Calculated properties

tetragonal CdP2, on the r2SCAN structure
functional: r²SCAN with independent particles and G0W0's gap, at long wavelengths
refractive index: 2.88
birefringence: 0.0578
measured: refractive index 3.281 (single crystal, at 632.8 nm, along c, 293 K)